{"compound": "Fe3PtSeTe3", "space_group": "P3m1", "method": "DFT-PBEsol", "unit-cell parameter c [Å]": 10.23}
{"compound": "La5FePb3", "space_group": "P63/mcm, no. 193", "method": "DFT-PBE", "atomic volume [Å^3/atom]": 31.8}
{"compound": "Cs4Au6S5", "space_group": "P31m, no. 157", "system": "at 1 GPa", "method": "HSE06@PBE", "calculated Eg (direct) [eV]": 3.138}
{"compound": "W2Co", "space_group": "Fmmm, no. 69", "method": "DFT-PBEsol", "atomic volume [Å^3/atom]": 13.7}
{"compound": "orthorhombic NiGe", "system": "-2.4% biaxial strain in the (100) plane, other dimensions held", "method": "DFT-PBEsol", "mean nearest-neighbour distance [Å]": 2.302, "shortest Ge–neighbor distance in the first coordination shell [Å]": 2.302, "longest Ge–neighbour distance in the first coordination sphere [Å]": 2.443}
{"compound": "CrI3", "system": "two-dimensional (2D) nanosheet", "method": "DFT (r2SCAN)", "magnetic moment [μB/atom]": 0.75}
{"compound": "MoSeTe", "space_group": "P-6m2, no. 187", "system": "+2.25% biaxial strain in the (0001) plane, other dimensions held", "method": "rev-vdW-DF2", "remark": "doubtful: the gap is so narrow that the bands may be inverted", "hole conductivity effective mass (directional harmonic mean) [m_0]": 0.867}
{"compound": "ScInGa2O6", "space_group": "R3", "system": "at 3 GPa", "method": "DFT-PBEsol", "atomic volume [Å^3/atom]": 10.7}
{"compound": "CoMn", "space_group": "R-3m, no. 166", "system": "+1.2% shear strain between [11-20] and [0001]", "method": "DFT-PBEsol", "near-Fermi-level density of states (DOS, window half-width ≈ 0.2 eV) [states/eV per atom]": 1.684, "avg. Fermi velocity vF [10⁵ m/s]": 3.185}
{"compound": "Sn3Ge3N8", "space_group": "Pm, no. 6", "system": "+2.25% biaxial strain in the (001) plane", "method": "HSE03", "calculated Eg (direct) [eV]": 1.790}
{"compound": "Zn6S2Se3Te", "space_group": "Cm, no. 8", "system": "-3.6% uniaxial strain along [010], other dimensions held", "method": "PET-OMat-S (machine-learned potential)", "elastic strain energy [meV atom⁻¹]": 10.02, "longitudinal stress in uniaxial tension (+) or compression (−) [GPa]": -3.950}
{"compound": "Al2NP", "space_group": "R3m, no. 160", "system": "+2.25% shear strain between [0001] and [1-100]", "method": "PBE+D3(BJ)", "remark": "without LO-TO splitting", "top zone-centre optical mode [1/cm]": 646}
{"compound": "HfTiSi2", "space_group": "Cmmm, no. 65", "system": "at 10 GPa", "method": "DFT-PBEsol", "atomic volume [Å^3/atom]": 14.6}
{"compound": "InAl5As6", "space_group": "P3m1, no. 156", "method": "DFT-PBEsol", "remark": "doubtful", "average high-frequency dielectric constant": 10.21, "directionally averaged long-wavelength refractive index": 3.195}
{"compound": "ZrSe2", "space_group": "P-3m1, no. 164", "system": "+2% uniaxial strain along [1-100], other dimensions held", "method": "GFN1-xTB (tight binding)", "remark": "doubtful: it relaxed to a cell whose proportions differ from the given one's by over 8%", "elastic strain energy [meV atom⁻¹]": 2.675, "longitudinal stress in uniaxial tension (+) or compression (−) [GPa]": 1.721}
{"compound": "AlSb", "space_group": "Pmmn, no. 59", "system": "-0.8% biaxial strain in the (100) plane", "method": "DFT-PBE", "atomic volume [Å^3/atom]": 23.6, "lab value": "unstrained AlSb (F-43m): volume 28.86 Å³/atom (diffraction)"}
{"compound": "Ba2SnTiO6", "space_group": "Fm-3m", "system": "+2% biaxial strain in the (001) plane", "method": "PET-OMat-S+D3(BJ) (machine-learned potential)", "lowest ω_opt(Γ) (< 0 if imaginary) [1/cm]": 112.3}
{"compound": "Ag2PbO2", "space_group": "C2/c", "system": "+3% biaxial strain in the (001) plane", "method": "DFT-PBE", "remark": "doubtful", "hole conductivity effective mass (directional harmonic mean) [m_0]": 1.047}
{"compound": "In6Te7", "space_group": "P21/m, no. 11", "method": "PET-OMAD-S (machine-learned potential)", "atomic volume [Å^3/atom]": 30.0}
{"compound": "In4SbAs3", "space_group": "P-43m, no. 215", "method": "hybrid DFT (HSE06)", "calculated band gap [eV]": 0.00}
{"compound": "W3Mn", "space_group": "R-3m, no. 166", "method": "DFT (LDA)", "remark": "doubtful", "magnetic moment [μB/atom]": 0.27}
{"compound": "CuO", "space_group": "P42/mmc, no. 131", "method": "DFT-PBE", "atomic volume [Å^3/atom]": 11.3, "lab value": "CuO (C2/c): volume 10.11 Å³/atom (diffraction)"}
{"compound": "InSbSeTe2", "system": "two-dimensional (2D) nanosheet, on the lattice of BiSbSeTe2", "method": "DFT-PBE", "calculated band gap [eV]": 0.58}
{"compound": "Ga6P3As2Sb", "space_group": "Cm, no. 8", "method": "DFT-PBE", "electron effective mass [m_0]": 0.08}
{"compound": "B2 TiCu", "space_group": "Pm-3m, no. 221", "system": "started as P4/mmm", "method": "SevenNet-0 (machine-learned potential)", "formation enthalpy [eV/atom]": -0.09, "lab value": "TiCu (P4/nmm): formation enthalpy -22.2 kJ/mol (powder, calorimetry)"}
{"compound": "PdCoSe2", "space_group": "R-3m", "system": "+2.4% biaxial strain in the (0001) plane, other dimensions held", "method": "DFT-PBE", "mean nearest-neighbour distance [Å]": 2.400, "shortest Pd–neighbor distance in the first coordination shell [Å]": 2.440, "longest Pd–neighbour distance in the first coordination sphere [Å]": 2.440}
{"compound": "Ca3Cu2O4Cl2", "space_group": "I4/mmm, no. 139", "system": "-0.5% biaxial strain in the (001) plane", "method": "DFT-PBE", "elastic strain energy [meV atom⁻¹]": 0.534, "average in-plane stress (tensile positive) [GPa]": -1.166}
{"compound": "Pb2SnTiO6", "space_group": "P4mm, no. 99", "method": "DFT (r2SCAN)", "calculated Eg (direct) [eV]": 2.780}
{"compound": "Sc4InN5", "space_group": "R-3m", "method": "PET-MAD-S 1.6 (machine-learned potential)", "lowest ω_opt(Γ) (< 0 if imaginary) [1/cm]": 106.6}
{"compound": "Rh3Si2", "space_group": "P-3m1, no. 164", "system": "+1% biaxial strain in the (0001) plane", "method": "LAK", "atomic volume [Å^3/atom]": 14.4}
{"compound": "Mg2CdZnO4", "space_group": "P3m1, no. 156", "system": "at 3 GPa", "method": "DFT (r2SCAN)", "average high-frequency dielectric constant": 3.681}
{"compound": "Sn2GeSi", "space_group": "Pm, no. 6", "system": "+3.6% shear strain between [010] and [100]", "method": "SevenNet-0 (machine-learned potential)", "elastic strain energy [meV atom⁻¹]": 1.751, "shear stress [GPa]": 0.541}